Calculated properties

compound, space group, system, measured, functional, remark, result
body-centered cubic Mo, -, -, bulk modulus = 273 GPa (bcc), r2SCAN+rVV10, -, B0 279 GPa
Ti₅Sr₂Ba₃O₁₅, "C2/m, #12", -, -, RPBE, -, V/N 13.0 Å3/atom
hcp Hf, "P6₃/mmc, #194", -, "C33 = 196.9 GPa (single crystal, 300 K), C44 = 55.7 GPa (hcp, 298 K), C66 = 57.2 GPa (hcp, single crystal, 73 K, contains 4.1 mass% Zr)", r2SCAN+rVV10, -, single-crystal elastic constant C33 208 GPa; single-crystal elastic constant C44 61.4 GPa; single-crystal elastic constant C66 61.0 GPa
TiCl₄, "P2₁/c, #14", -, -, HSEsol, -, calculated band gap 4.92 eV
HfCs₂F₆, "P3̄m1, #164", -, -, DFT (r2SCAN), the highest polar mode's, TO phonon frequency at Γ 478 1/cm
Cd₂SrSb₂, "P3̄m1, #164", -, volume = 30.04 Å³/atom (diffraction), DFT (LDA), -, V/N 28.5 Å3/atom
EuK₂GeSe₅, "P2₁/c, #14", -, -, optB86b-vdW, -, spin magnetic moment of Eu 6.72 μ_B
zircon-type VEuO₄, -, -, -, optB88-vdW, -, spin magnetic moment of Eu 6.02 μ_B
L12 Rh₃Th, -, -, a = 4.173 Å (diffraction), r2SCAN+D4, -, a 4.088 Å
minium (Pb₃O₄), -, -, -, hybrid DFT (HSE06), -, calculated minimum direct band gap 2.27 eV
hauerite (MnS₂), -, -, "bulk modulus = 76 GPa (hauerite, static compression)", DFT-PBE, -, B0 46 GPa
Lu₇CsSe₁₁, "Cmce, #64", -, "volume = 28.19 Å³/atom (293 K, diffraction)", vdW-DF2, -, V/N 30.9 Å3/atom
Lu₅Ge₃, "P6₃/mcm, #193", -, -, DFT-PBE, -, V/N 23.1 Å3/atom
Pb7Bi4Se13, C2/m, on the r2SCAN+rVV10 structure, band gap = 0.29 eV (monoclinic), DD-RSH-CAM, "without spin–orbit coupling, which may invert its bands", calculated band gap 0.85 eV
cubic Laves phase Fe₂Gd, -, -, -, vdW-DF2, -, V/N 17.6 Å3/atom
seligmannite (CuPbAsS₃), -, structure from r2SCAN relaxation, band gap = 1.33 eV (295 K), DD-r2SCANH with spin-orbit coupling, -, calculated minimum direct band gap 1.32 eV
zircon-type HoPO₄, -, -, "formation enthalpy = -1972 kJ/mol, or -3.406 eV/atom (powder, 298.15 K, oxide-melt solution calorimetry)", vdW-DF3-opt2, -, formation energy per atom -3.22 eV atom⁻¹
InCuTe₂, "I4̄2d, #122", -, "Young's modulus = 64 GPa (chalcopyrite, ultrasound), Poisson's ratio = 0.313", optB88-vdW, -, isotropic shear modulus 18.3 GPa; orientation-averaged Young's modulus 48.1 GPa; effective isotropic Poisson ratio 0.318; single-crystal elastic constant C11 59.0 GPa; single-crystal elastic constant C12 37.2 GPa; single-crystal elastic constant C13 36.3 GPa
SnVRh₂, "I4/mmm, #139", -, "a = 4.062, c = 7.291 Å (tetragonally distorted Heusler)", HSEsol, -, a 4.145 Å; cell length c 6.910 Å
Eu₂O₆S, "C2/c, #15", -, -, r2SCAN+D3, -, "a 13.795 Å; cell length b 4.168 Å; cell length c 8.078 Å; ∠(a, c) 107.40 deg"
rock-salt LaS, Fm-3m, -, -, rVV10, without LO-TO splitting, highest phonon wavenumber at q = 0 (without LO–TO splitting) 251 1/cm
CdCl2-type CoCl₂, -, -, a = 3.544 Å (CdCl2 type), BLYP, it relaxed far from the starting structure, a 3.649 Å; cell length c 29.403 Å
K₃SbS₄, "Cmc2₁, #36", -, "highest zone-centre phonon = 390 cm⁻¹ (powder, Raman)", r2SCAN+D4, without LO-TO splitting, highest phonon wavenumber at q = 0 (without LO–TO splitting) 378 1/cm
beta-GaN, -, -, zone-centre TO phonon = 552 cm⁻¹ (zincblende), r2SCAN+D4, -, TO phonon frequency at Γ 554 1/cm
zinc-blende ZnTe, -, lattice parameters and atomic positions from r2SCAN+rVV10, band gap = 2.25 eV (zinc blende), CAM-B3LYP, -, calculated band gap 4.68 eV
V₅Ge₃, "I4/mcm, #140", -, "formation enthalpy = -331.8 kJ/mol (tetragonal, 298 K)", DFT (LDA), -, formation energy per atom -0.44 eV atom⁻¹
SrO₂H₂, "Pnma, #62", -, -, DFT-PBE, -, a 10.075 Å; cell length b 3.963 Å; cell length c 6.081 Å
In₂Te₃, "Imm2, #44", -, "In2Te3 (cubic, F-43m): formation enthalpy = -191 kJ/mol", DFT-PBEsol, -, formation energy per atom -0.25 eV atom⁻¹
zircon-type LuPO₄, "I4₁/amd, #141", -, volume = 11.40 Å³/atom (diffraction), HSE06+D3, -, V/N 11.3 Å3/atom
inverse Heusler Fe2CoSi, F-43m, -, -, RPBE, -, V/N 11.2 Å3/atom
B2 IrLu, "Pm3̄m, #221", -, "formation enthalpy = -171 kJ/mol, or -0.886 eV/atom (298 K, high temperature calorimetry)", SCAN, -, formation energy per atom -1.09 eV atom⁻¹
wurtzite MgTe, "P6₃mc, #186", -, "band gap = 3.49 eV (β, wurtzite, direct)", r2SCAN+D3, -, calculated minimum direct band gap 3.25 eV